Simulation summary

Compound, Symmetry, Case, Method, Remark, Computed electronic band gap [eV], lab value
(001) PdTa4 surface, #69, 11.1 Å thick film, HISS, -, 0.0, -
(010) Zn3Se2Te surface, #9, 12.3 Å thick film, HSE12, -, 2.9, -
FeNb2, #140, -, PBEsol+SOC, -, 0.0, -
AuMgSb, #216, -, DFT (PBEsol), -, 0.0, -
Ni2YbGe2, #139, -, DFT (r2SCAN), -, 0.0, "band gap 0 eV (a metal, no gap)"
Zn2AuSrGe, #42, -, r²SCAN-L, -, 0.0, -
HgHI, #1, -, HSE06+D3, -, 2.4, -
(100) CdPb3S4 surface, #44, 10.1 Å thick film, HSE12+SOC, -, 1.5, -
(110) PdRh4Ti5 surface, #123, 8.2 Å thick film, HISS, -, 0.0, -
BiGaCsH, #156, -, DFT (r2SCAN), doubtful: the gap is so narrow that the bands may be crossed or inverted, 0.1, -
CaGe2As2, R-3m, "sheet, 2 layers", hybrid DFT (HSE06), -, 0.3, -
Ga3Co7, #12, -, DFT (PBEsol), -, 0.0, -
CdHg2C3N6, C2/m, -, B1WC, -, 2.1, -
MnFe8, I4/mmm, "(110) surface, 11.8 Å film", hybrid DFT (HSE06), -, 0.0, -
TiCuCsSe3, #11, -, DFT (LDA), doubtful: the gap is so narrow that the bands may be crossed or inverted, 0.1, -
SnLiBr3, #36, -, r²SCAN+rVV10, -, 3.1, -
SnAg6Au5, #71, -, DFT (PBEsol), -, 0.0, -
Zr8NO2, -, "(10-10) film, about 12 Å thick (on the ordered crystal's own axes)", hybrid DFT (HSE06), -, 0.0, -
GaIrV, #189, -, hybrid DFT (HSE06), -, 0.0, -
(110) CdS surface, #136, 12.5 Å thick film, DFT (r2SCAN), -, 0.0, bulk CdS (P63mc): band gap 2.42 eV
RuLaBa2S2O4, #139, -, hybrid DFT (HSE06), not the ground state, 1.7, -
TiNi5, Cmmm, "(010) surface, 15.8 Å film", DFT (LDA), -, 0.0, -
MgCd3Zn2Te5Se, Cm, -, hybrid DFT (HSE06), -, 1.6, -
Pt2AuSn4, R-3m, "(0001) surface, 9.2 Å film", hybrid DFT (HSE06), -, 0.0, -
Lu2TlF7, Cmmm, "(100) surface, 10.3 Å film", HISS, -, 6.8, -
(100) GaZnCuIr surface, #119, 5.7 Å thick film, hybrid DFT (HSE06), -, 0.0, -
Sc3RhNi2Si3, Amm2, -, LAK, -, 0.0, -
BaLaPSe, R3m, -, B3PW91, -, 1.9, -
AlInS3, #36, "ultrathin sheet, thickness 1 layer", HSE06+D3, -, 3.4, -
(100) MoNb4Ta4 surface, #139, 9.8 Å thick film, HSE12, -, 0.0, -
(010) Bi3ScO6 surface, #14, 12.3 Å thick film, hybrid DFT (HSE06), doubtful: the cell may not be fully relaxed, 3.4, -
V3Ag2, I4/mmm, "(110) surface, 8.5 Å film", hybrid DFT (HSE06), -, 0.0, -